First-principles data

PbHgS2 [R-3m], at 6 GPa by LDA -> volume 20.7 Å³ per atom
face-centered cubic Mo by r²SCAN+rVV10 -> volume 15.8 Å³ per atom; vs measured: Mo (Im-3m): volume 15.58 Å³/atom (diffraction)
Zn<sub>5</sub>STe<sub>4</sub> [R3m] by SevenNet-l3i5 (machine-learned potential) -> formation energy -0.51 eV per atom
CoNi<sub>3</sub>SiPb<sub>3</sub> [Pm], using the CoNi<sub>3</sub>SiGe<sub>3</sub> cell parameters by GGA-PBEsol -> mean distance to the nearest neighbour 2.272 Å, mean distance from the Pb site to its first shell of neighbours 2.516 Å